Calculated properties

Within r2SCAN, orthorhombic scandium monoxide (ScO) (space group Pmmn, orthorhombic) is found to have a mean atomic volume of 14.4 Å3/atom.
orthorhombic BaCaBiSbO6 (space group P222, orthorhombic) was studied in r2SCAN, where its mean atomic volume equals 14.8 Å3/atom.
Li4ScF7 (space group P-1) was studied in r2SCAN, where its mean atomic volume equals 11.6 Å3/atom.
Within r2SCAN+rVV10, cadmium telluride (CdTe) (spin polarization neglected) is found to have a mean atomic volume of 34.6 Å3/atom. In the lab, CdTe (F-43m) shows a volume of 34.01 Å³/atom (diffraction).
Within r2SCAN, low-temperature monoclinic barium bismuthate (space group P2_1/c, monoclinic) is found to have a mean atomic volume of 16.6 Å3/atom. Measurements on it find a volume of 16.36 Å³/atom (diffraction).
tetragonal BaLa4Ag5 (space group P4/mmm, tetragonal) was studied in revTPSS, where its mean atomic volume equals 27.9 Å3/atom.
BaCuSF (space group P4/nmm) was studied in r2SCAN, where its mean atomic volume equals 19.0 Å3/atom.
Within r2SCAN, trigonal Ca3HgBi2 (space group P-3m1, trigonal) is found to have a mean atomic volume of 30.5 Å3/atom.
Within HSE06, Ca5VO6 (space group C2/m) is found to have a mean atomic volume of 13.1 Å3/atom.
Within r2SCAN, monoclinic Sr2HfRuO6 (space group P2_1/c, monoclinic) is found to have a mean atomic volume of 12.9 Å3/atom.
Within r2SCAN, tetragonal MgAu7Al2 (space group I4/mmm, tetragonal) is found to have a mean atomic volume of 17.9 Å3/atom.
orthorhombic TaVMo (space group Imma, orthorhombic) was studied in r2SCAN, where its mean atomic volume equals 15.9 Å3/atom.